Calculated properties

GGA-PBEsol run on MnWO4 (P2/c), spins alternating (001) planes finished: largest single-site spin moment (m_max) = 4.235 μB, energy difference ΔE with respect to the ferromagnetically initialised state = -56.52 meV per Mn atom [experimental value: MnWO4 (P2/c): ordered moment 4.6 μB (for Mn, at a low temperature, by neutron powder diffraction, on a polycrystal)]
HSE run on TaTiO4 (P-421m), -2.25% biaxial strain in the (001) plane, other dimensions held finished: largest single-site spin moment (m_max) = 0.846 μB
r²SCAN run on MnBiO2F2 (C2/c) finished: largest single-site spin moment (m_max) = 3.770 μB
GGA-PBE run on murashkoite (FeP), -1.5% biaxial strain in the (001) plane finished: largest single-site spin moment (m_max) = 0.627 μB, average in-plane stress (tensile positive) = -6.152 GPa [experimental value: unstrained FeP (Pnma): ordered moment 0.4 μB (for Fe, roughly, by neutron diffraction)]
GGA-PBE run on NiK3Si4 (Pmmn) finished: largest single-site spin moment (m_max) = 0.080 μB
PBE+U run on V3CuLiO7 (P21/m) finished: largest single-site spin moment (m_max) = 1.510 μB
HSE run on BiMnCaBr (Pmm2) (remark: not the ground state) finished: largest single-site spin moment (m_max) = 4.569 μB
PBE+U run on Al6Zn2GdMg4 (Immm) finished: largest single-site spin moment (m_max) = 6.950 μB
PBE+U run on ScLaBiFeO6 (R3) (remark: not the ground state) finished: largest single-site spin moment (m_max) = 4.347 μB
PBE+U run on Al9Ir3Eu2 (Cmcm) finished: largest single-site spin moment (m_max) = 6.690 μB
GGA-PBE run on MnK6Se4 (P63mc), spins alternating (0001) planes finished: largest single-site spin moment (m_max) = 4.617 μB
r²SCAN run on Cr4FeMnO8 (Imm2) finished: largest single-site spin moment (m_max) = 4.440 μB
r²SCAN run on Mn2Rh3NaO8 (R3m) finished: largest single-site spin moment (m_max) = 4.420 μB
PBE+U run on FeCsPO4 (Pna21) finished: largest single-site spin moment (m_max) = 3.720 μB
GGA-PBE run on CrAgS2 (C2/m), +2.4% biaxial strain in the (001) plane finished: largest single-site spin moment (m_max) = 2.494 μB [experimental value: CrAgS2 (R3m): ordered moment 2.66 μB (for Cr, at 1.5 K, by neutron diffraction, on a powder)]
GGA-PBE run on Ni8Ta6Be15 (Fm-3m) finished: largest single-site spin moment (m_max) = 0.000 μB
r²SCAN run on Cr2TlKF6 (Fm-3m), +3% biaxial strain in the (001) plane finished: largest single-site spin moment (m_max) = 3.578 μB
GGA-PBE run on Ba2TiRuO6 (Amm2) (remark: doubtful) finished: largest single-site spin moment (m_max) = 0.384 μB
B3LYP run on CoZnTe2 (P-4m2), -1.5% biaxial strain in the (001) plane finished: largest single-site spin moment (m_max) = 2.225 μB
r²SCAN run on Fe2AgLiO4 (Imma) finished: largest single-site spin moment (m_max) = 4.040 μB
WC run on stannite SnMnCu2S4 (I-42m), +1.5% biaxial strain in the (100) plane, other dimensions held finished: largest single-site spin moment (m_max) = 4.295 μB [experimental value: SnMnCu2S4 (I-42m): ordered moment 4.28 μB (for Mn, at 2 K, by neutron diffraction, on a single crystal)]
GGA-PBE run on Sn4Co5Zr18 (Pm) finished: largest single-site spin moment (m_max) = 0.000 μB
PBE+U run on AlMn4SrO7 (Cmc21) finished: largest single-site spin moment (m_max) = 4.570 μB
r²SCAN run on AgNi4Er (F-43m), -1% biaxial strain in the (001) plane finished: largest single-site spin moment (m_max) = 2.858 μB, average in-plane stress (tensile positive) = -2.191 GPa